First-principles data

Within r2SCAN, Ta₂V₃S₈ in C2/m, #12 is found to have a formation energy per atom of -1.25 eV per atom.

Within r2SCAN+rVV10, MgZnHfS₄ in P4₁22, #91 is found to have a ρ of 4.66 g/cc, a decomposition energy (negative if stable) of 31 meV per atom and a cohesive energy per atom of 4.72 eV per atom.

Y4Ge3 in I-43d was studied in r2SCAN+rVV10, where its formation energy per atom equals -1.03 eV per atom.

Within r2SCAN, the (001) surface of LiAl2TaW2N6 in Cmcm is found to have a surface energy per unit area of 2.66 J/m².

Within r2SCAN, NiRu₄Cu₃H₂ in P3m1, #156 is found to have a magnetic moment of 0.00 Bohr magnetons per atom.

Within G0W0@r2SCAN, LiAsN₂ in I4̄2d, #122 (start: r²SCAN) is found to have a minimum direct G0W0 band gap (r2SCAN starting point) of 5.52 eV and a r2SCAN-based G0W0 direct–fundamental gap difference of 0.00 eV.

beta-KrF2 in P42/mnm was studied in r2SCAN+rVV10, averaged at 300 K, where its direction-averaged hole mass equals 2.21 mₑ.

In the lab, LaB3O6 (C2/c) shows a volume of 10.53 Å³/atom (diffraction). Within r2SCAN+rVV10, LaB3O6 in R-3c is found to have a mean atomic volume of 11.4 A^3/atom.

Within r2SCAN, delta′-SrSiO3 in P21/c is found to have an ε_elec from r2SCAN of 2.83.

The (001) surface plane of GaSnF₇ in P2₁, #4 was studied in r2SCAN+rVV10, where its ionization potential (semilocal DFT) equals 12.27 eV and its electron affinity χ from a semilocal functional equals 8.20 eV.

Within r2SCAN, LiLaLuBiO₆ in P2₁, #4 is found to have a magnetic moment of 0.00 Bohr magnetons per atom.

HfPtGe in Pnma, #62 was studied in r2SCAN, where its formation energy per atom equals -0.96 eV per atom.

Within r2SCAN, a neutral Se monovacancy in NaSr₃SnSe₃ in I4̄3m, #217 (Se-rich) is found to have a defect formation enthalpy ΔH_f of 4.88 eV.

Within r2SCAN, Li₃Ti₃V₅Co₈Si₈ in Pmm2, #25 is found to have a magnetic moment of 0.00 Bohr magnetons per atom.

NiCuSn₂ in P3̄m1, #164 was studied in r2SCAN, where its theoretical E_g equals 0.00 eV.

Within r2SCAN, K₃Cu₃P₂ in R3̄m, #166 is found to have a modulus of rigidity of 14 GPa and an E of 36 GPa.